crystal	space group	case	method	remark	result	observed
Ge5Si3	R3m	-	GGA-PBEsol	-	theoretical largest E<sub>g</sub> near the Fermi energy 0.230 eV; theoretical highest occupied to lowest unoccupied eigenvalue gap 0.230 eV	-
Cd<sub>2</sub>HgS<sub>2</sub>Te	No. 156	-	r²SCAN	-	volume per atom 29 A^3/atom	-
GeSiN<sub>2</sub>O	No. 8	-	HSE06@PBE	-	theoretical largest E<sub>g</sub> near the Fermi energy 5.137 eV; theoretical highest occupied to lowest unoccupied eigenvalue gap 5.137 eV	-
ordered SiAs<sub>0.5</sub>P<sub>0.5</sub>	-	sheet	GGA-PBE	doubtful	E<sub>vac</sub> − E<sub>CBM</sub> 3.9 eV	-
2H-Au(0001) surface	-	7.3 Å film	LDA	-	theoretical band gap 0.0 eV	bulk Au (Fm-3m): band gap 0 eV (a metal, no gap)
lithium silver chloride LiAgCl<sub>2</sub>	No. 160	magnesium replacing silver, 25% Mg	GGA-PBEsol	-	⟨d⟩ from the doped site to its 4 NNs 2.372 Å	-
β-MgPd<sub>3</sub>(1 1 1) surface	No. 221	4.5 Å film	WC	-	N(E) within ~0.2 eV of E<sub>F</sub> 0.954 states/eV per atom	-
ordered Ge<sub>1.5</sub>Si<sub>1.5</sub>N<sub>4</sub>	No. 174	neutral silicon vacancy, 28-atom cell	GGA-PBE	doubtful: the moment doesn't fit the electron count, so bands are partly filled on this k-mesh	total magnetization of the cell 3.591 μB; largest local magnetic moment (spin contribution) 0.635 μB	-
manganese sulfide MnS<sub>2</sub>	No. 227	-	GGA-PBEsol	-	lattice parameter along the a axis 9.360 Å; density 3.857 g/cm^3; average nearest-neighbor distance 2.304 Å; smallest interatomic separation 2.304 Å	MnS2 (hauerite, Pa-3): density 3.481 g/cm³ (301 K, X-ray cell volume)
intermetallic LiAg<sub>2</sub>Cd(1 1 0) surface	No. 225	9.1 Å film	PBE+D3(BJ)	-	vacuum work function 3.9 eV	-
indium titanium fluoride InTiF<sub>4</sub>	No. 215	-	GGA-PBEsol	-	lattice parameter along the a axis 5.085 Å	-
scandium aluminum gallium nitride Sc<sub>3</sub>Al<sub>2</sub>GaN<sub>6</sub>	No. 12	-	GGA-PBE	-	average distance from Ga to its 6 nearest neighbors 2.160 Å; average distance from Al to its 6 nearest neighbors 2.108 Å	-
bcc Fe(0 0 1) surface	-	4.2 Å film	GGA-PBEsol	-	average nearest-neighbor distance 2.407 Å; film thickness measured between the outermost atomic centers 2.763 Å; smallest interatomic separation 2.407 Å	-
ordered Hf<sub>0.5</sub>Ti<sub>0.5</sub>SeTe	No. 6	sheet, 1 layer	r2SCAN+rVV10	doubtful	vacuum work function 5.0 eV	-
orthorhombic tridymite (SiO<sub>2</sub>)	No. 20	-	HSEsol	-	theoretical band gap 7.2 eV	SiO2 (amorphous, fused silica): band gap 9.0 eV (298 K)
WP	I41md	(110) surface, 4.5 Å film	GGA-PBEsol	-	surface energy 2.1 J/m²	-